First-principles data

r²SCAN+rVV10 run on orthorhombic Si2Te (Cmcm, No. 63) finished: elastic stiffness constant C44 = 31.2 GPa, elastic stiffness constant C55 = 16.9 GPa, elastic stiffness constant C66 = 6.1 GPa
DFT (r2SCAN) run on tetragonal ScZrAu4 (P4/mmm, No. 123) finished: mean Bader charge on scandium atoms = 1.71 e, mean Bader charge on zirconium atoms = 1.84 e, mean Bader charge on gold atoms = -0.89 e
DFT (r2SCAN) run on monoclinic Ca8Ag2Sn (C2/m, No. 12) finished: real relative permittivity (n² − k²) at 633 nm = -7.2, absorptive part ε2 of the complex permittivity for 633 nm light = 9.9
DFT (r2SCAN) run on tetragonal Cu12Zn3Si (P4/mmm, No. 123) finished: absorption cross section per unit volume of a small sphere in water from 400 to 700 nm = 27 μm²/μm³, absorption cross section per unit volume of a small sphere in water from 700 to 1350 nm = 1.3 μm²/μm³
DFT (r2SCAN) run on orthorhombic tantalum trialuminide (Pmmn, No. 59) finished: formation energy from the elements = -0.34 eV/atom; vs experimental value: TaAl3 (I4/mmm): formation enthalpy -95.3 kJ/mol (298 K, Knudsen effusion mass spectrometry)
DFT (r2SCAN) run on orthorhombic KNbB2O6 (Pmn2_1, No. 31) finished: mean Bader charge on potassium atoms = 0.91 e, mean Bader charge on niobium atoms = 2.93 e, mean Bader charge on boron atoms = 2.43 e, mean Bader charge on oxygen atoms = -1.45 e
r²SCAN+rVV10 run on orthorhombic TiVSe2I2 (Imm2, No. 44) finished: I 5p orbital occupancy per atom = 5.3, normalized first moment of the occupied I 5p projected density of states about the VBM = -3.25 eV
r²SCAN+U run on orthorhombic Rb2NaU2O7 (Cmcm, No. 63) finished: net spin moment = 0.08 Bohr magnetons per atom
DFT (r2SCAN) run on tetragonal Y2PdZn (P4/mmm, No. 123) finished: mean Bader charge on yttrium atoms = 1.57 e, mean Bader charge on palladium atoms = -1.83 e, mean Bader charge on zinc atoms = -1.30 e
DFT (r2SCAN) run on tetragonal SrPt2InGe (P4/nmm, No. 129) finished: strontium electric field gradient (Vzz) = 2.55 ×10²¹ V/m², Sr-site field-gradient asymmetry parameter = 0.00, unsigned quadrupole coupling constant (QCC) of Sr = 18.8 MHz, highest NQR transition frequency for Sr = 3.14 MHz, indium electric field gradient (Vzz) = -5.17 ×10²¹ V/m², In-site field-gradient asymmetry parameter = 0.00
hybrid DFT (HSE06) run on tetragonal stannous selenide (I4mm, No. 107) finished: theoretical band-gap energy = 0.28 eV; vs experimental value: SnSe (orthorhombic Pnma layered): band gap 0.83 eV (295 K, near-infrared absorption spectroscopy)
DFT (r2SCAN) run on triclinic In3AsSe6 (P-1, No. 2) finished: r2SCAN band gap without spin-orbit coupling = 1.06 eV
r²SCAN + spin-orbit coupling run on monoclinic C9H8N3O5SV (P2_1/m, No. 11) finished: valence-band spin splitting Δv = 0.00 meV, linear-in-k valence-band spin-splitting parameter = 0.00 eV Å, conduction-electron spin splitting = 0.00 meV, spin-splitting parameter α of the conduction band = 0.00 eV Å
DFT (r2SCAN) run on monoclinic RbBeInF6 (P2_1/m, No. 11) finished: electron effective mass along [010] = 0.57 m₀, me* at 13° from the ab-plane normal = 0.80 m₀, electron effective mass at 13° from the a axis = 0.92 m₀
DFT (r2SCAN) run on tetragonal IrCu (P4/nmm, No. 129) finished: electronic density of states N(EF) with SO coupling = 0.72 per eV per atom, cohesive energy per atom with spin-orbit coupling (SOC) = 5.09 eV/atom
DFT (r2SCAN) run on tetragonal CuMgZn2S4 (I-42m, No. 121) finished: mean Cu Bader volume = 13.5 Å^3, mean Mg Bader volume = 6.3 Å^3, mean Zn Bader volume = 13.1 Å^3, mean S Bader volume = 28.1 Å^3
DFT (r2SCAN) run on orthorhombic SrCuGa3 (Cmcm, No. 63) finished: ρλ along the worst axis = 16.4 ×10⁻¹⁶ Ω m²
r²SCAN+rVV10 run on trigonal KNaNpCl6 (P-31c, No. 163) finished: convex hull distance ΔE_hull = 8 meV per atom, cohesive energy = 3.89 eV/atom, mass per unit volume = 3.10 g/cc, heat of formation with spin-orbit effects included = -2.239 eV/atom
DFT (r2SCAN) run on orthorhombic La2AgSi (Amm2, No. 38) finished: shear modulus = 24.7 GPa, tensile modulus = 64.9 GPa, Poisson's ratio σ = 0.31, mass per unit volume = 6.19 g/cc, inverse volume compressibility = 57.4 GPa, universal elastic anisotropy (AU) = 0.33
DFT (r2SCAN) run on hexagonal ScNi3Al2 (P6/mmm, No. 191) finished: mean Sc Bader volume = 11.7 Å^3, mean Ni Bader volume = 19.0 Å^3, mean Al Bader volume = 7.1 Å^3
r²SCAN+rVV10 run on NaCl-type holmium polonide finished: bare intraband plasma frequency ħω_p = 5.59 eV, lowest plasmon frequency = 13.58 eV, plasmonic FOM (−Re ε/Im ε) at 633 nm = 0.40, fraction of incident sunlight absorbed by an opaque specimen = 46 %, visible light transmittance of a 10 nm film = 71 %, mean ε2 over 800–2500 nm (interband only, no Drude term) = 5.7
DFT (r2SCAN) run on orthorhombic Ni2Rh3Pt3 (Pmmm, No. 47) finished: Fermi-level density of states = 1.03 per eV per atom
DFT (r2SCAN) run on MnCo4Ge6 (I-42m) finished: manganese electric field gradient (Vzz) = 5.05 ×10²¹ V/m², Mn-site field-gradient asymmetry parameter = 0.00, unsigned quadrupole coupling constant (QCC) of Mn = 40.3 MHz, highest NQR transition frequency for Mn = 12.1 MHz, cobalt electric field gradient (Vzz) = -2.69 ×10²¹ V/m², Co-site field-gradient asymmetry parameter = 0.26
r²SCAN+U run on LaYCo2O6 (Pmc21) finished: Co 3d orbital occupancy per atom = 7.1, normalized first moment of the occupied Co 3d projected density of states about the VBM = -2.25 eV, O 2p orbital occupancy per atom = 4.9, normalized first moment of the occupied O 2p projected density of states about the VBM = -2.52 eV